{"compound": "BiEu2Sb2", "space_group": "#71", "system": "uniaxial strain ε = +2% along [010]", "method": "BEEF-vdW", "magnetic moment per atom [μB per atom]": 2.7}
{"compound": "VBaF6", "space_group": "#166", "method": "r²SCAN", "magnetic moment per atom [μB per atom]": 0.1}
{"compound": "Cu4PtPd4Co4", "space_group": "#87", "method": "BEEF-vdW", "magnetic moment per atom [μB per atom]": 0.6}
{"compound": "Fe3MnSi4", "space_group": "#146", "method": "LDA", "magnetic moment per atom [μB per atom]": 0.1}
{"compound": "MnCo", "space_group": "#156", "system": "+1.2% equibiaxial strain in (10-10)", "method": "LDA", "magnetic moment per atom [μB per atom]": 0.4}
{"compound": "ZrRuFeSn", "space_group": "F-43m", "system": "on the lattice of ZrRuFeGe", "method": "PBEsol", "magnetic moment per atom [μB per atom]": 0.0}
{"compound": "NiCoCaGe2", "space_group": "#131", "method": "LDA", "magnetic moment per atom [μB per atom]": 0.0}
{"compound": "Al2PdCo2IrMn2", "space_group": "#74", "method": "r²SCAN", "magnetic moment per atom [μB per atom]": 1.2}
{"compound": "PtNi", "space_group": "#38", "system": "uniaxial strain ε = +1% along [001]", "measured": "unstrained PtNi (disordered, Fm-3m): saturation moment per atom = 0.25 μB (disordered, vibrating sample magnetometer)", "method": "WC", "magnetic moment per atom [μB per atom]": 0.5}
{"compound": "hexagonal Mn3Ge", "space_group": "#194", "system": "uniaxial strain ε = +0.75% along [0001]", "measured": "unstrained Mn3Ge (D0_22, I4/mmm): saturation moment per atom = 0.23 μB (298 K, composition Mn3.4Ge)", "method": "r²SCAN", "magnetic moment per atom [μB per atom]": 2.6}
{"compound": "Ni9Mn2Sb", "space_group": "#123", "method": "N12", "magnetic moment per atom [μB per atom]": 0.8}
{"compound": "CoYSm", "space_group": "#71", "method": "PBEsol", "remark": "doubtful", "magnetic moment per atom [μB per atom]": 2.0}
{"compound": "MgMoF6", "space_group": "P-31c", "system": "+0.8% biaxial strain in the (0001) plane", "method": "HSE12s", "magnetic moment per atom [μB per atom]": 0.2}
{"compound": "iron (Fe)", "space_group": "#225", "system": "+1.2% shear deformation between [001] and [110]", "measured": "unstrained Fe (Im-3m): saturation moment per atom = 2.22 μB (ground state)", "method": "PBEsol", "magnetic moment per atom [μB per atom]": 0.5}
{"compound": "YbMnSb2", "space_group": "P4/nmm", "system": "spins up-down-up-down", "method": "PBEsol", "remark": "4f moments left out", "magnetic moment per atom [μB per atom]": 0.0}
{"compound": "Cs4MoS4", "space_group": "P-43m", "system": "on the lattice of Rb4MoS4", "method": "AM05", "magnetic moment per atom [μB per atom]": 0.2}
{"compound": "Al4CuCo3", "space_group": "#156", "method": "optB86b-vdW", "magnetic moment per atom [μB per atom]": 0.4}
{"compound": "CoFeMn2C4", "space_group": "#82", "system": "uniaxial strain ε = -1.2% along [001]", "method": "r²SCAN", "magnetic moment per atom [μB per atom]": 0.3}
{"compound": "Al4Rh2Mn", "space_group": "#166", "method": "mBEEF", "magnetic moment per atom [μB per atom]": 0.5}
{"compound": "CuC4N6", "space_group": "P42/mnm", "system": "on the lattice of MnC4N6", "method": "DD-RSH-CAM", "magnetic moment per atom [μB per atom]": 0.1}
{"compound": "Al3Ni3Co2", "space_group": "#38", "system": "P = 5 GPa", "method": "BEEF-vdW", "magnetic moment per atom [μB per atom]": 0.1}
{"compound": "RuCo2Ir2ZnGa2", "space_group": "P4mm", "method": "r²SCAN", "magnetic moment per atom [μB per atom]": 0.6}
{"compound": "CoPt3", "space_group": "Pm-3m", "system": "+1.5% uniaxial strain along [110], other dimensions held", "measured": "unstrained Co0.25Pt0.75 (Pm-3m): saturation moment per atom = 0.61 μB", "method": "PBEsol", "remark": "doubtful", "magnetic moment per atom [μB per atom]": 0.7}
{"compound": "neptunium diboride (NpB2)", "space_group": "#191", "measured": "saturation moment per atom = 0.1 μB (AlB2 type, approximate, magnetization)", "method": "AM05", "magnetic moment per atom [μB per atom]": 0.0}
{"compound": "Co4EuAs3", "space_group": "#123", "system": "constrained to the EuCo4P3 lattice", "method": "HSE06", "magnetic moment per atom [μB per atom]": 0.9}
{"compound": "Fe4Ni2CdGa", "space_group": "P-4m2", "method": "r2SCAN-L", "magnetic moment per atom [μB per atom]": 1.3}
{"compound": "CrBaSe3", "space_group": "#221", "system": "constrained to the BaMoSe3 lattice", "method": "r²SCAN", "magnetic moment per atom [μB per atom]": 0.6}
{"compound": "Ru3MnLa2As4", "space_group": "#115", "method": "PBEsol", "magnetic moment per atom [μB per atom]": 0.3}
{"compound": "Fe5SbAs3", "space_group": "#44", "system": "+4.5% shear deformation between [001] and [100]", "method": "r²SCAN", "magnetic moment per atom [μB per atom]": 1.5}
{"compound": "ZnRuLaSr3O8", "space_group": "#38", "system": "biaxially strained by +1.6% in the (100) plane, cell otherwise fixed", "method": "r²SCAN", "magnetic moment per atom [μB per atom]": 0.2}
{"compound": "SnMnTl4F12", "space_group": "#166", "system": "-1% equibiaxial strain in (0001)", "method": "r²SCAN", "magnetic moment per atom [μB per atom]": 0.2}
{"compound": "NiCoPt4", "space_group": "#129", "system": "+1.5% shear deformation between [110] and [001]", "method": "r²SCAN", "magnetic moment per atom [μB per atom]": 0.7}